Calculated properties

compound; symmetry; case; measured; functional; cell volume per atom [Å^3/atom]
MnRu2Sb; Fm-3m; -; -; LDA; 14.3
CoRh; #62; -; -; PBEsol; 12.1
Ag3GeTe4; #31; -; -; PBEsol; 29.9
VCoGe2; #129; -0.5% isotropic strain within the (001) plane; -; PBEsol; 13.2
FeSi4O4; #65; -; -; rev-vdW-DF2; 11.8
Ta2Se; #129; -3% isotropic strain within the (001) plane; unstrained Ta2Se (P4/nmm): volume 18.67 Å³/atom (diffraction); BEEF-vdW; 19.3
BaPbIrGe2; #107; -; -; vdW-DF2; 27.2
Sc3Sn; #221; -; -; WC; 22.1
LiSb3O4Br2; #38; -1% isotropic strain within the (100) plane; -; PBEsol; 16.9
Li2MgGe; F-43m; -; -; PBEsol; 16.3
Pb2CdSnSe4; Cmmm; -; -; PBEsol; 26.3
Co3Pt3NiSn; Amm2; -; -; PBEsol; 13.4
YScTe4; C2/m; -; -; r2SCAN; 29.3
Zr5NbC5; C2/m; +1.5% uniaxial strain along [001]; -; HSEsol; 13.5
barium magnesium tantalate; #164; under an applied pressure of 9 GPa; Ba3MgTa2O9 (P-3m1) at ambient pressure: volume 13.65 Å³/atom (diffraction); HISS; 12.8
Ba2ZnSeO6; #225; -; -; r2SCAN; 12.7